r2SCAN gives Ir (Cm) a volume per atom of 16.4 Å3/atom. When Ir (Fm-3m) is measured, the volume is 14.15 Å³/atom (diffraction). r2SCAN gives BaLu2Te4 (Pnma) a volume per atom of 34.5 Å3/atom. In the lab, it shows a volume of 33.78 Å³/atom (293 K, diffraction). r2SCAN gives Pt2Cu5 (C2/m) a volume per atom of 12.7 Å3/atom. r2SCAN gives Ba2Nb7O8F2 (I4/mmm) a volume per atom of 14.2 Å3/atom. r2SCAN predicts that Ni5Zn8 (I-43m) has a volume per atom of 12.2 Å3/atom. r2SCAN predicts that BaLa12Sn2MoO24 (P-1) has a volume per atom of 17.5 Å3/atom. r2SCAN predicts that Pb15Zr16O45(TeO3) (P1) has a volume per atom of 14.6 Å3/atom. HSE06 gives LiInO2 (R-3m) a volume per atom of 10.9 Å3/atom. r2SCAN gives Zr6Pb3C4 (P-6m2) a volume per atom of 17.9 Å3/atom. r2SCAN predicts that YBiSc2(BO3)4 (P-1) has a volume per atom of 11.2 Å3/atom. r2SCAN+rVV10 gives GeSiAs (C2/m) a volume per atom of 23.7 Å3/atom. HSE06 gives Ca2MoO4 (Pbam) a volume per atom of 12.6 Å3/atom. r2SCAN gives Mn2Co5Si12 (P4/mmm) a volume per atom of 12.4 Å3/atom. r2SCAN predicts that Tl6AgBa14F46 (P-3) has a volume per atom of 16.9 Å3/atom. r2SCAN+rVV10 gives PbPtI6 (P-31c) a volume per atom of 40.0 Å3/atom. HSE06 predicts that ZnMo2O4 (Fd-3m) has a volume per atom of 11.6 Å3/atom. r2SCAN gives Sr3Ir5Te13 (C2/m) a volume per atom of 29.2 Å3/atom. r2SCAN predicts that YPt4B (P6/mmm) has a volume per atom of 16.1 Å3/atom. r2SCAN predicts that CrFe2Pt4 (I4/mmm) has a volume per atom of 14.4 Å3/atom. r2SCAN+rVV10 gives cesium tetrachloromercurate (Pnma) a volume per atom of 34.4 Å3/atom. Experimentally, it has a volume of 35.14 Å³/atom (diffraction). r2SCAN gives Ba3Ni17Ga10 (P-3m1) a volume per atom of 15.2 Å3/atom. r2SCAN predicts that Ga2SiO4F2 (Pnma) has a volume per atom of 10.3 Å3/atom. r2SCAN+rVV10 predicts that silica (C2/m) (non-spin-polarized) has a volume per atom of 13.8 Å3/atom. Experiment gives SiO2 (P3121) a volume of 12.58 Å³/atom (diffraction). r2SCAN predicts that NaSr4YAlCm(BO3)6 (P1) has a volume per atom of 11.9 Å3/atom.